Calculated properties

compound	symmetry	case	theory	remark	result	measured
ZnMoO₄ (zinc molybdate)	I4₁/a	-	rVV10	without LO-TO splitting	maximum zone-center phonon frequency (no LO-TO splitting) 827 cm^-1	ZnMoO4 (P2/c): highest zone-centre phonon 878 cm⁻¹ (powder, FT-Raman)
MgHgZn2S4	P3m1	-	DFT (PBEsol)	-	bulk elastic modulus 66 GPa	-
N₄NbZr₃	I4/mmm	-	DFT (r2SCAN)	-	formation energy from the elements -1.73 eV per atom	-
BCT-zinc oxide	-	-	DFT (PBEsol)	-	mean atomic volume 12.3 A^3/atom	ZnO (P63mc): volume 11.90 Å³/atom (298 K, diffraction)
Ir₂Si	Fm-3m	-	hybrid DFT (HSE06)	without LO-TO splitting	maximum zone-center phonon frequency (no LO-TO splitting) 386 cm^-1	-
Cl₄CsPdRb	Pmmm	-	DFT (r2SCAN)	without LO-TO splitting	maximum zone-center phonon frequency (no LO-TO splitting) 316 cm^-1	-
AlAs₃Ga₃Sb	R3m	-	GAM	-	lowest zone-centre optic mode frequency (negative when imaginary) 41.73 cm^-1	-
BaO₄Sr	Cmmm	+1% (100) biaxial strain, out-of-plane dimension fixed	hybrid DFT (HSE06)	-	calculated lowest direct band-gap energy E_dir 4.230 eV	-
AgIr₂Ru₃	P3m1	-	DFT (r2SCAN)	-	near-Fermi-level density of states (DOS, window half-width ≈ 0.2 eV) 0.938 states/eV per atom; isotropically averaged Drude plasma energy 7.169 eV; Drude ħω_p (ab-plane component) 8.089 eV; unscreened plasma frequency along c 4.829 eV; ⟨ρλ⟩ (orientational average) 5.727 10⁻¹⁶ Ω m²; basal-plane ρλ 4.449 10⁻¹⁶ Ω m²	-
Ni₆WZn	P4/mmm	-1% isotropic strain within the (001) plane	DFT (PBEsol)	-	near-Fermi-level density of states (DOS, window half-width ≈ 0.2 eV) 0.260 states/eV per atom; energy difference ΔE with respect to the unstrained lattice 2.328 meV/atom; mean in-plane normal stress in the tension-positive convention -3.375 GPa	-
MgPt₅	Cmmm	uniaxial [100] strain of +0.75%	EAM (force field)	without LO-TO splitting	maximum zone-center phonon frequency (no LO-TO splitting) 372 cm^-1	-
AlCu₂Mg	C2/m	-	PET-OMAD-S (machine-learned potential)	-	mean atomic volume 13.8 A^3/atom	-
ZrTi2CuGa2	I4/mmm	-	r²SCAN+D3(BJ)-ATM	-	formation energy from the elements -0.39 eV per atom	-
AuGa₂Mg₄Pt₃	C2	-	r²SCAN+rVV10	doubtful: it includes the strain energy of another functional's geometry	formation energy from the elements -0.73 eV per atom	-
CaHfO₃ (calcium hafnate)	R-3	-	DFT (PBEsol)	-	static relative permittivity 13.9	-
KHI2	C2/c	-	rVV10	without LO-TO splitting	maximum zone-center phonon frequency (no LO-TO splitting) 808 cm^-1	-
BiSeTe	C2/m	-	DFT (PBEsol)	doubtful: the gap is so narrow that the bands may be crossed or inverted	calculated lowest direct band-gap energy E_dir 0.122 eV	-
Cu₂In₄PSbSe₄	C222	-	DFT (r2SCAN)	-	lowest zone-centre optic mode frequency (negative when imaginary) 44.23 cm^-1	-
chalcopyrite CuGaSe2	I-42d	-	DFT (PBEsol)	-	elastic stiffness coefficient c44 42.13 GPa; Poisson's ratio (Hill) 0.310; speed of sound (longitudinal, polycrystalline) 4.460 km s⁻¹; v_t (polycrystal) 2.340 km s⁻¹; Debye temperature from elastic constants 280.1 K	Debye temperature 280 K (chalcopyrite)
CdCu₂S₂Se₂Sn	C2	-	AM05	-	formation energy from the elements -0.36 eV per atom	-
AsGePZn	Cc	-	GLLB-SC	-	effective mass of electrons 0.07 m_0	-
Ga₅InP₅Sb	P3m1	+2.4% isotropic strain within the (0001) plane	GFN1-xTB (tight binding)	-	lowest zone-centre optic mode frequency (negative when imaginary) 29.51 cm^-1	-
Ni₂ScZr	Fm-3m	-	DFT (r2SCAN)	-	near-Fermi-level density of states (DOS, window half-width ≈ 0.2 eV) 0.825 states/eV per atom; avg. Fermi velocity v_F 4.161 10⁵ m/s; Hill-averaged shear modulus G_H 46.01 GPa; E_VRH 123.7 GPa; elastic stiffness coefficient c11 195.4 GPa; elastic stiffness coefficient c12 101.1 GPa	-
Ga4BSb5	Imm2	-	hybrid DFT (HSE06)	-	formation energy from the elements -0.07 eV per atom	-